Computed values

ordered Sc₀.₇₅Al₀.₂₅N (space group P4/mmm), uniaxial [110] strain of +2.4%
functional: DFT (PBE)
remark: without LO-TO splitting
ω_max(Γ): 739 cm-1

ordered PtGe₀.₁₂₅Si₀.₈₇₅ (space group Pm)
functional: PET-OMat-S (machine-learned potential)
remark: without LO-TO splitting
ω_max(Γ): 403 cm-1

GaAlAsSb (space group R3m), +2% biaxial strain in the (0001) plane
functional: PBE+D3(BJ)
remark: without LO-TO splitting
ω_max(Γ): 318 cm-1

antiperovskite InLa₃N (space group Pm-3m), -1% equibiaxial strain in (001)
functional: optB88-vdW
remark: without LO-TO splitting
ω_max(Γ): 276 cm-1

SnZnO₂ (space group P4mm), pressure: 2 GPa
functional: r2SCAN+rVV10
remark: without LO-TO splitting
ω_max(Γ): 562 cm-1

B2 MgLa (space group Pm-3m)
functional: PET-OMat-S (machine-learned potential)
remark: without LO-TO splitting
ω_max(Γ): 193 cm-1

Sr2ZrPbO6 (space group P4/mmm)
functional: SevenNet-l3i5 (machine-learned potential)
remark: without LO-TO splitting
ω_max(Γ): 739 cm-1

RhAl₃N (space group Pm-3m)
functional: DFT (PBE)
remark: without LO-TO splitting
ω_max(Γ): 573 cm-1

SnNi₂ (space group P6₃/mmc)
functional: PET-OMat-S (machine-learned potential)
remark: without LO-TO splitting
ω_max(Γ): 252 cm-1

ordered Si₀.₅Ge₀.₅ (space group Pmma), -1% equibiaxial strain in (100)
functional: DFT-LDA
remark: without LO-TO splitting
ω_max(Γ): 497 cm-1
experimental value: Si0.5Ge0.5 (diamond-type random alloy, Fd-3m): highest zone-centre phonon 490 cm⁻¹ (film, 300 K, Raman scattering)

GeAl₂SnO₆ (space group R3)
functional: MACE-MPA-0 (machine-learned potential)
remark: without LO-TO splitting
ω_max(Γ): 708 cm-1

Ag₂La (space group P6/mmm)
functional: AM05
remark: without LO-TO splitting
ω_max(Γ): 150 cm-1

AlFe₂V (space group Fm-3m)
functional: SevenNet-0 (machine-learned potential)
remark: without LO-TO splitting
ω_max(Γ): 296 cm-1

Ti₃C₂Cr (space group P6₃/mmc)
functional: PET-OMat-S (machine-learned potential)
remark: without LO-TO splitting
ω_max(Γ): 701 cm-1

ordered Hg₀.₂Mg₀.₈S (space group R3m)
functional: DFT (PBEsol)
remark: without LO-TO splitting
ω_max(Γ): 394 cm-1

Cs2SnF6 (space group Fm-3m)
functional: PET-MAD-S 1.6 (machine-learned potential)
remark: without LO-TO splitting
ω_max(Γ): 552 cm-1

Cu₂AsBr (space group P3m1)
functional: DFT (PBEsol)
remark: without LO-TO splitting
ω_max(Γ): 287 cm-1

ordered W₀.₅Mo₀.₅ (space group Cmmm)
functional: CHGNet 0.3.0 (machine-learned potential)
remark: without LO-TO splitting
ω_max(Γ): 163 cm-1

PtCo (space group Pm-3m)
functional: DFT (PBEsol)
remark: doubtful; without LO-TO splitting
ω_max(Γ): 208 cm-1

Al₂YN₃ (space group P-3m1)
functional: DFT (PBE)
remark: without LO-TO splitting
ω_max(Γ): 699 cm-1

Ga₇P₄As₃ (space group R3m)
functional: GFN1-xTB (tight binding)
remark: without LO-TO splitting
ω_max(Γ): 336 cm-1

ordered HfGe₀.₅Si₁.₅ (space group C2)
functional: DFT (PBEsol)
remark: without LO-TO splitting
ω_max(Γ): 357 cm-1

ZnCdK₂P₂ (space group P-6m2)
functional: DFT (PBEsol)
remark: without LO-TO splitting
ω_max(Γ): 329 cm-1

titanium(IV) sulfide, 2D form, cell parameters taken from SnS₂
functional: PET-MAD-S 1.6 (machine-learned potential)
remark: without LO-TO splitting
ω_max(Γ): 317 cm-1

AlIn₂N₂As (space group Imm2)
functional: DFT (PBEsol)
remark: without LO-TO splitting
ω_max(Γ): 662 cm-1

In₇YN₈ (space group P4/mmm)
functional: PET-OMat-S (machine-learned potential)
remark: without LO-TO splitting
ω_max(Γ): 522 cm-1

MoW₆Ta (space group R-3m)
functional: PET-OMat-S (machine-learned potential)
remark: without LO-TO splitting
ω_max(Γ): 227 cm-1

NiW₂ (space group I4/mmm)
functional: DFT (PBEsol)
remark: without LO-TO splitting
ω_max(Γ): 159 cm-1

GeSiO4 (space group Cmmm), +0.8% biaxial strain in the (001) plane
functional: DFT (PBE)
remark: without LO-TO splitting
ω_max(Γ): 831 cm-1

MgScGaSnN4 (space group Pm)
functional: DFT (r2SCAN)
remark: without LO-TO splitting
ω_max(Γ): 691 cm-1

hcp palladium (space group P6₃/mmc)
functional: GFN1-xTB (tight binding)
remark: without LO-TO splitting
ω_max(Γ): 184 cm-1

Hf₅B₄N (space group R-3m)
functional: MACE-MPA-0 (machine-learned potential)
remark: without LO-TO splitting
ω_max(Γ): 496 cm-1